First-principles data

| Compound | Space group | Case | experimental value | Functional | Remark | Result |
|---|---|---|---|---|---|---|
| cubic PbTiO3 | Pm-3m | at 2.5 GPa | - | HSE | - | calculated minimum direct band gap 2.761 eV |
| TiSnSe4 | - | freestanding sheet, -1.5% biaxial strain in its plane | - | GGA-PBE | - | calculated E_gap 0.00 eV |
| hexagonal Sc2AgGeN4 | P-6m2 | +2.25% shear strain between [0001] and [11-20] | - | revPBE | doubtful | mean density of states in a window of roughly ±0.2 eV centred on E_F 0.190 states/eV per atom |
| tetragonal MgGe2Sn3O6 | P4mm | - | - | vdW-DF-cx | - | electron effective mass m* 0.46 m₀ |
| cubic ordered Cd0.75Zn0.25Te | P-43m | - | - | GGA-PBEsol | - | Voigt–Reuss–Hill shear modulus 15.91 GPa; Young's modulus (Voigt–Reuss–Hill average) 42.62 GPa; C11 57.41 GPa; C12 37.65 GPa; C44 21.90 GPa |
| MgLaYO4 | I4mm | - | - | GGA-PBEsol | - | electron effective mass m* 0.53 m₀ |
| SnO2 | P42/nmc | - | SnO2 (P42/mnm): volume = 11.91 Å³/atom (diffraction) | GGA-PBEsol | - | atomic volume 11.4 Å^3/atom |
| orthorhombic FeCoMnNi | Pmmm | on the lattice of FeCoPtNi | - | DFT-LDA | - | mean density of states in a window of roughly ±0.2 eV centred on E_F 1.782 states/eV per atom; ⟨v_F⟩ 2.139 10⁵ m/s; spin polarization around the Fermi energy 23.82 %; maximum site-projected spin moment 1.994 μ_B |
| monoclinic ZnSnO3 (zinc metastannate) | Cm | - | - | GGA-PBE | - | formation energy per atom -1.37 eV/atom |
| monoclinic CoAsP | P21 | - | - | GGA-PBE | - | minimum first-shell distance around P 2.233 Å; d_max from P to its first coordination shell 2.398 Å |
| orthorhombic BaSrHfNbO6 | Pmmm | - | - | PBEsol+U | - | mean density of states in a window of roughly ±0.2 eV centred on E_F 0.272 states/eV per atom |
| trigonal SrGaGeH | P3m1 | +2% biaxial strain in the (10-10) plane, other dimensions held | - | GGA-PBEsol | - | calculated E_gap 0.19 eV |
| monoclinic Ba4FeNiO8 | Pc | - | - | r2SCAN+rVV10 | doubtful: it includes the strain energy of another functional's geometry | formation energy per atom -2.31 eV/atom |
| monoclinic ScNbNi2 | Pm | +1.5% uniaxial strain along [001] | - | GGA-PBE | - | d_max from Ni to its first coordination shell 3.055 Å; mean lateral strain ε_lat -0.626 % |
| rhombohedral Fe3Co3Ga2 | R-3m | - | - | SevenNet-l3i5 (machine-learned potential) | not the ground state | lowest Γ-point phonon frequency excluding acoustic modes (imaginary reported as negative) 81.69 1/cm |
| Hg2SSe | P3m1 | +2% biaxial strain in the (0001) plane | - | GGA-PBEsol | - | E_strain 5.802 meV atom⁻¹; average in-plane normal stress (+ tensile, − compressive) 1.721 GPa |
| monoclinic MgTi2S2Se2 | C2/m | - | - | SevenNet-0 (machine-learned potential) | without LO-TO splitting | highest Γ-point phonon frequency 308 1/cm |
| triclinic PbSbVO5 | P-1 | - | - | PBE+U | - | formation energy per atom -2.04 eV/atom |
| ZnMnS2 | P3m1 | - | - | GGA-PBE | - | maximum site-projected spin moment 4.239 μ_B |
| triclinic TiSi2GeO8 | P-1 | at 12 GPa | - | GLLB-SC | - | hole conductivity effective mass (directional harmonic mean) 1.567 m₀ |
| PtNiGe2 | Pmc21 | -1.6% biaxial strain in the (001) plane | - | GGA-PBE | - | a-axis length 3.548 Å; b 5.970 Å; unit cell dimension c 5.690 Å; theoretical density 10.99 g/cm³; avg. NN distance r_NN 2.419 Å; minimum first-shell distance around Ge 2.398 Å |
| WVSe2Te2 | - | sheet, +6% uniaxial strain along a shortest lattice vector | - | r2SCAN+rVV10 | - | mean density of states in a window of roughly ±0.2 eV centred on E_F 0.516 states/eV per atom |
| Hg4S3Te | P3m1 | - | - | PET-MAD-S 1.6 (machine-learned potential) | - | formation energy per atom -0.19 eV/atom |
| orthorhombic TiPtSi2 | Pmmm | - | - | GGA-PBEsol | - | theoretical density 8.903 g/cm³; avg. NN distance r_NN 2.584 Å; a-axis length 3.489 Å; b 3.813 Å; unit cell dimension c 4.194 Å; Pt-site bond length averaged over the 12 nearest neighbours 2.715 Å |